Simulation summary

crystal	space group	system	method	calculated band gap [eV]	expt.
goethite (HFeO2)	-	+3% (010) biaxial strain, out-of-plane dimension fixed	PBE	0.4	-
ordered Ge0.2Si0.8	R3m, no. 160	uniaxial ε_[11-20] = -2.25%, ε⊥ = 0	PBEsol	0.2	Ge0.2Si0.8 (alloy, amorphous): optical gap = 1.62 eV (film, hydrogenated (a-Si1-xGex:H), glow discharge)
monoclinic WO3	P21/c, no. 14	uniaxial strain ∥ [100]: -1.6%	PBE	1.4	unstrained WO3 (P21/c): band gap = 2.6 eV (bulk)
zinc-blende GaBi	-	uniaxial strain ∥ [110]: -0.5%	PW91	0.0	-
PbSrNb2O6	I-42m, no. 121	-	PBE	0.0	-
α-LiAlO2	R-3m	+1.2% biaxial strain in the (0001) plane	HSE06	8.0	-
cubic Ba2BiTaO6	Fm-3m, no. 225	uniaxial strain ∥ [001]: -2%	HSE06@PBE	3.8	Ba2BiTaO6 (R-3): band gap = 3.2 eV (film, 40 nm, optical absorption)
Sc2TlP3	P-6m2, no. 187	pressure: 5 GPa	r²SCAN+rVV10	0.0	-
IrPd2NiGe2	P-4m2, no. 115	uniaxial strain ∥ [001]: -0.8%	LDA	0.0	-
CdGeO2	P4/nmm, no. 129	at the lattice parameters of CdSnO2	rev-vdW-DF2	1.1	-
MgCdZnTe3	P3m1	-	HSE06@PBE	1.6	-
ordered Hg0.5Zn0.5Se	C2/m, no. 12	-	r²SCAN+rVV10	0.0	-